First-principles data

Crystal  Space group  Case  Functional  Volume [Å³ per atom]  measured
SnGeSi  P3m1  uniaxial strain ε = +2.4% along [0001]  PET-MAD-S 1.6 (machine-learned potential)  26.2  -
KSbSe2  P2/c  +3% uniaxial strain along [001]  PBE  35.1  unstrained KSbSe2 (P-1): volume 30.48 Å³/atom (diffraction)
TlCuZrN2  P-4m2  -  BLYP  19.7  -
Pb2ZrSnO6  Amm2  -  MACE-MPA-0 (machine-learned potential)  14.7  -